Computed values

Pb3HfZr2S9 (Cmmm) / PET-MAD-S 1.6 (machine-learned potential) / volume 25.2 Å³ per atom
LiScFe2O4 (No. 123), at 2 GPa / DFT-PBE / volume 10.0 Å³ per atom
rutile VO2 / revPBE / density of states within about 0.2 eV of the Fermi level 0.505 states/eV per atom / spin polarisation near the Fermi level 98.21 % / largest spin moment on one atom 1.057 μB
Ca6SnGeO2 (P4/mmm) / DFT (LDA) / lowest optical phonon at the zone centre (negative if imaginary) 54.15 cm⁻¹
HfFeNO (R3m) / MACE-MPA-0 (machine-learned potential) (remark: without LO-TO splitting) / highest zone-center phonon 511 cm⁻¹
ordered Zr0.5Ti0.5O2 (No. 65) / PET-OMat-S (machine-learned potential) / volume 11.9 Å³ per atom
BaCdBiF (No. 129), +1% uniaxial strain along [001] / PET-MAD-S 1.6 (machine-learned potential) / lowest optical phonon at the zone centre (negative if imaginary) 42.76 cm⁻¹
ordered Hf0.25Zr0.75N (No. 65), -1.6% biaxial strain in the (010) plane / PET-OMat-S (machine-learned potential) / energy relative to the unstrained cell 11.38 meV/atom / mean in-plane stress, positive in tension -9.910 GPa
HfAlC2 (No. 123) / DFT (r2SCAN) / density of states within about 0.2 eV of the Fermi level 0.583 states/eV per atom / mean Fermi velocity 4.447 10⁵ m/s
MgSiCSe (No. 160) / DFT-PBEsol (remark: doubtful: the gap is so narrow that the bands may be inverted) / hole mass (harmonic mean over directions) 0.448 m_e
ordered PtGe0.5Si0.5 (No. 11), +1% biaxial strain in the (001) plane, other dimensions held / DFT-PBEsol / density of states within about 0.2 eV of the Fermi level 0.256 states/eV per atom / energy relative to the unstrained cell 3.168 meV/atom / mean in-plane stress, positive in tension 3.822 GPa
Na2Ti4Cr2O13 (No. 12) / PBE+U / lattice constant a 15.11 Å / lattice constant b 3.758 Å / lattice constant c 9.214 Å / β of the conventional cell 99.60 °
Ta2NbSi6 (C222), -1.6% biaxial strain in the (100) plane / DFT-PBE / lattice constant a 4.843 Å / lattice constant b 8.202 Å / lattice constant c 6.501 Å / density 8.017 g/cm³ / mean distance to the nearest neighbour 2.551 Å / shortest distance from Si to its first shell of neighbours 2.534 Å
Mo4STe7 (Cm) / optB88-vdW / volume 26.2 Å³ per atom
RuCu9Al2 (No. 164), at 7.5 GPa / DFT (LDA) / computed band gap 0.00 eV
KCuO2 (No. 63) / DFT-PBEsol / volume 17.3 Å³ per atom; vs experiment: volume = 17.39 Å³/atom (diffraction)
Y2Sc3InAs6 (No. 8) / PET-OMat-S (machine-learned potential) / volume 22.7 Å³ per atom
Li2AgSn (No. 225) / PET-OMAD-S (machine-learned potential) / volume 16.4 Å³ per atom; vs experiment: volume = 17.68 Å³/atom (diffraction)
WMoAgAl5 (No. 123) / DFT (LDA) / density of states within about 0.2 eV of the Fermi level 0.182 states/eV per atom / shear modulus (Hill average) 95.90 GPa / Young's modulus (Hill average) 240.0 GPa / elastic constant C11 257.1 GPa / elastic constant C12 164.9 GPa / elastic constant C13 77.35 GPa
cubic CsGeBr3 / TASK / hole mass (harmonic mean over directions) 0.082 m_e
CoFePtNi (No. 47) / DFT-PBE (remark: doubtful) / mean Fermi velocity 3.374 10⁵ m/s
MgBe2P2 (No. 164) / DFT (LDA) (remark: without LO-TO splitting) / highest zone-center phonon 531 cm⁻¹
Fe2PtNi9 (P4/mmm), +4.5% biaxial strain in the (100) plane, other dimensions held / DFT-PBEsol / computed band gap 0.00 eV
Mg3Zn5O8 (C2) / DFT-PBE / lattice constant a 7.914 Å / lattice constant b 7.928 Å / lattice constant c 6.564 Å / density 4.256 g/cm³ / mean distance to the nearest neighbour 1.968 Å / β of the conventional cell 90.01 °
GeSc2Se2Te2 (I-4m2), +2% biaxial strain in the (001) plane / mBJ / hole mass (harmonic mean over directions) 0.279 m_e
ordered Ge2.5Si0.5N4 (No. 82) / DFT-PBE / lattice constant a 6.830 Å / lattice constant c 6.768 Å / density 5.294 g/cm³ / mean distance to the nearest neighbour 1.819 Å
Rb4TiPtBr12 (P-3m1) / hybrid DFT (HSE06) / computed band gap 2.35 eV
rhombohedral LaAlO3, +3% uniaxial strain along [0001], other dimensions held / DFT-PBEsol / mean distance to the nearest neighbour 2.030 Å / shortest distance from La to its first shell of neighbours 2.476 Å / longest distance from La to its first shell of neighbours 2.876 Å
As3In2GaSe6Te3, 2D slab / DFT-PBEsol / mean distance to the nearest neighbour 2.681 Å / height between the outermost atoms 6.389 Å / lattice constant a 6.737 Å / mean distance from the As site to its 6 nearest neighbours 2.785 Å
SnSiO4 (P2), +1% biaxial strain in the (001) plane / DFT-PBE / energy relative to the unstrained cell 0.523 meV/atom / mean in-plane stress, positive in tension 0.572 GPa
YTaBr2Cl6 (P1), +0.5% uniaxial strain along [001] / DFT-PBE (remark: doubtful) / hole mass (harmonic mean over directions) 2.407 m_e
In2Ge4O11 (No. 2) / r²SCAN+D3(BJ) / lattice constant a 5.603 Å / lattice constant b 5.705 Å / lattice constant c 9.556 Å / density 4.351 g/cm³ / mean distance to the nearest neighbour 1.784 Å